First-principles data

La3Tl (Pm-3m); GGA-PBEsol; calculated energy gap 0.0 eV; vs lab value: band gap = 0 eV (L1_2, AuCu3 type, a metal, no gap)
ordered Sn0.5Ge0.5 (Pmma); r²SCAN; polycrystalline shear modulus in the Voigt-Reuss-Hill approximation 33.36 GPa; Young's modulus (Voigt–Reuss–Hill average) 82.99 GPa; νH 0.244; empirically predicted hardness HV 5.038 GPa; speed of sound (longitudinal, polycrystalline) 4.231 km/s; vt (polycrystal) 2.463 km/s
Cs3YBr6 (Fm-3m), at 3 GPa; PBE0; calculated Eg^dir 6.258 eV
ordered GeSe0.25Te0.75 (C2/m); DFT-LDA (remark: without LO-TO splitting); highest Γ-point phonon frequency 172 cm⁻¹
VReSTe3 (P3m1), at 4 GPa; MS2; D(E) averaged from about 0.2 eV below to about 0.2 eV above EF 0.768 states/eV per atom
Ag3Cu3Sn2 (R3m); GGA-PBE; formation energy per atom 0.1 eV per atom
Nb2O5 (Cmmm); GGA-PBEsol; V/N 14 Å³ per atom; vs lab value: Nb2O5 (C2/c): volume = 11.91 Å³/atom (diffraction)
Cs2PbO3 (Cmcm); GGA-PBE (remark: doubtful); harmonic mean of the directional hole effective masses 2.768 mₑ
Mg3P2 (P-3m1); PET-OMAD-S (machine-learned potential); V/N 19 Å³ per atom; vs lab value: Mg3P2 (Pn-3m): volume = 20.75 Å³/atom (diffraction)
SnNbGe2 (P-4m2); MACE-MPA-0 (machine-learned potential); polycrystalline shear modulus in the Voigt-Reuss-Hill approximation 4.17 GPa; Young's modulus (Voigt–Reuss–Hill average) 12.20 GPa; elastic stiffness constant C11 65.64 GPa; elastic stiffness constant C12 57.41 GPa; elastic stiffness constant C13 54.82 GPa; elastic stiffness constant C33 58.53 GPa
Ti3NbCo12 (Cmmm), at 5 GPa; GGA-PBEsol; D(E) averaged from about 0.4 eV below to about 0.4 eV above EF 1.226 states/eV per atom
ordered Cd0.5Hg0.5Se0.5Te0.5 (P3m1), -1.5% uniaxial strain along [0001]; GGA-PBEsol (remark: without LO-TO splitting); highest Γ-point phonon frequency 164 cm⁻¹
fluorite-type nickel disilicide, -2.4% uniaxial strain along [001]; MACE-MPA-0 (machine-learned potential) (remark: without LO-TO splitting); highest Γ-point phonon frequency 293 cm⁻¹
Cs2ScTlCl6 (Fm-3m), +1.6% biaxial strain in the (001) plane, other dimensions held; GGA-PBEsol; harmonic mean of the directional hole effective masses 0.682 mₑ; ΔE vs. the undeformed cell 2.359 meV/atom; ⟨σ∥⟩ (tension positive) 0.797 GPa
Pb3CdSe4 (C2/m), +3% biaxial strain in the (100) plane; rSCAN; ΔE vs. the undeformed cell 11.01 meV/atom; ⟨σ∥⟩ (tension positive) 2.084 GPa
lithium metagermanate (Cmc21); HSE06@PBE; calculated Eg^dir 5.599 eV; vs lab value: optical gap = 6.0 eV
ZrVSi (P4/nmm), +1.5% shear strain between [001] and [100]; PET-OMAD-S (machine-learned potential); ΔE vs. the undeformed cell 0.968 meV/atom; τ 1.327 GPa
GeSiCSn (Pmm2), at 15 GPa; rSCAN; D(E) averaged from about 0.2 eV below to about 0.2 eV above EF 0.213 states/eV per atom; Fermi velocity averaged over the Fermi surface 9.438 10⁵ m/s
ScTiC2 (R-3m), +2% uniaxial strain along [0001]; SevenNet-l3i5 (machine-learned potential); ΔE vs. the undeformed cell 4.690 meV/atom; uniaxial stress (+ tensile, − compressive) 6.649 GPa
cadmium telluride; r²SCAN; calculated Eg^dir 1.165 eV; vs lab value: band gap = 1.4 eV (p-type electrode)
Sn6O (P-31m); revTPSS; D(E) averaged from about 0.2 eV below to about 0.2 eV above EF 0.537 states/eV per atom
Mn2CrGaO5 (P63/mmc); PBE+U; a 3.323 angstrom; c-axis length 23.13 angstrom
wurtzite boron phosphide (P63mc); PET-OMat-S (machine-learned potential); V/N 12 Å³ per atom; vs lab value: BP (F-43m): volume = 11.77 Å³/atom (diffraction)
CsAu3Se2 (P-3m1), on the lattice of RbAu3Se2; MACE-MPA-0 (machine-learned potential); elastic stiffness constant C44 9.99 GPa; νH 0.301; speed of sound (longitudinal, polycrystalline) 1.558 km/s; vt (polycrystal) 0.832 km/s; ΘD (elastic) 87.43 K
Ag2CuSn (P3m1); GGA-PBEsol; V/N 17 Å³ per atom
GeSiN2O (P21), -2% uniaxial strain along [010]; GGA-PBE; ΔE vs. the undeformed cell 4.519 meV/atom; uniaxial stress (+ tensile, − compressive) -5.021 GPa
BiRu2AsO6 (R3), at 12 GPa; rev-vdW-DF2; V/N 11 Å³ per atom
zinc metatitanate (C2/m); GGA-PBEsol; smallest separation between any zinc atom and another atom 2.061 angstrom
Zr5C2N3 (R-3m); GGA-PBE; formation energy per atom -1.4 eV per atom
WTiS2Te2 (P-6m2); PBE+D3(BJ); magnetic moment 0.0 μB per atom
NdCoNi2B4 (Pm); GGA-PBE; D(E) averaged from about 0.2 eV below to about 0.2 eV above EF 0.786 states/eV per atom; spin polarisation near the Fermi level 30.38 %; largest on-site spin moment 2.850 Bohr magnetons
TaSbO5 (Pmma); r²SCAN; conduction-band effective mass 0.50 mₑ